TaTiSi₂ (#71); r2SCAN; volume 15 Å³/atom
BaBiAsO6 (P312); LDA; lowest optical phonon at the zone centre (negative if imaginary) 96.19 cm⁻¹; mean electronic relative permittivity 4.192; long-wavelength refractive index (mean over directions) 2.047; birefringence (extraordinary less ordinary index) -0.306
AuNiPt₈ (#83); HISS (remark: doubtful); highest zone-centre vibration of the computed cell 195.4 cm⁻¹
lithium azide (#166); MS1 (remark: doubtful); hole mass (harmonic mean over directions) 2.036 m_e
VTaO₅ (#2); HSE06; theoretical smallest direct gap 3.243 eV
ZrTi2N3 (R32); PBEsol (remark: without LO-TO splitting); highest zone-center phonon 695 cm-1
Ba₂H₃Br (#164); r2SCAN; mean electronic relative permittivity 3.934; long-wavelength refractive index (mean over directions) 1.983; birefringence (extraordinary less ordinary index) -0.094
AlRuY (#189); HSEsol; density of states within about 0.2 eV of the Fermi level 0.436 states/eV per atom; shear modulus (Hill average) 39.77 GPa; Young's modulus (Hill average) 107.8 GPa; elastic constant C11 167.4 GPa; elastic constant C12 88.13 GPa; elastic constant C13 113.2 GPa
Sc₂SiSe (#123); r2SCAN; formation energy -1.3 eV/atom
Ni₂FeMgC (#123), uniaxially strained by -1.5% along [100]; MACE-MPA-0 (machine-learned potential); volume 11 Å³/atom
Bi₂HgCdAs₂ (#6); PBEsol; bulk modulus 42 GPa
V₂MgI₆ (#12); r2SCAN+D3(BJ); density 4.968 g/cm³; mean distance to the nearest neighbour 2.856 Å; lattice constant a 15.31 Å; lattice constant b 4.105 Å; lattice constant c 9.826 Å; β of the conventional cell 106.2 °
Cd4SbAsCl2 (I-4); HSE06; theoretical band gap 1.2 eV
tungsten diboride (#166); r2SCAN-L; volume 10 Å³/atom [experiment: WB2 (P6/mmm): volume 8.03 Å³/atom (diffraction)]
Cu₃TaTi₄ (#123); LDA (remark: doubtful: it includes the strain energy of another functional's geometry); formation energy 0.0 eV/atom
Pt₂ZnSi₂ (#12); PBEsol; elastic Debye temperature 316.5 K